formula, space group, case, method, remark, ω_max(Γ) [1/cm], experimental value
LiH2OCl, Cmcm, -, r2SCAN meta-GGA, without LO-TO splitting, 3521, -
ZnSnPAs, Pmm2, -, PET-OMat-S (machine-learned potential), without LO-TO splitting, 301, -
2H-Ge, -, -, GGA-PBE, without LO-TO splitting, 277, "highest zone-centre phonon 299 cm⁻¹ (4-layer polytype, powder, Raman)"
In2AlAs3, P3m1, -, SevenNet-l3i5 (machine-learned potential), without LO-TO splitting, 320, -
hexagonal close-packed Zr, -, biaxially strained by -2.4% in the (0001) plane, DFT-LDA, without LO-TO splitting, 178, -
TaNb3N4, Pmm2, biaxially strained by +4.5% in the (001) plane, PET-OMat-S (machine-learned potential), without LO-TO splitting, 578, -
NbMoSe2Te2, P-6m2, -, optB88-vdW, without LO-TO splitting, 273, -
In2NSb, P3m1, -, CHGNet 0.3.0 (machine-learned potential), doubtful: it relaxed to a cell whose proportions differ from the given one's by over 8%; without LO-TO splitting, 284, -
SrAl2TiO6, P4/mmm, -, rigid-ion Morse (force field), without LO-TO splitting, 857, -
Mg5Zn2O7, C2/m, +4.5% strain applied along the [010] axis, r2SCAN meta-GGA, without LO-TO splitting, 602, -
InBNAs, P3m1, -, MACE-MPA-0 (machine-learned potential), without LO-TO splitting, 558, -
VZn2Al, P4/mmm, "-3% biaxial strain in the (100) plane, other dimensions held", DFT-LDA, without LO-TO splitting, 389, -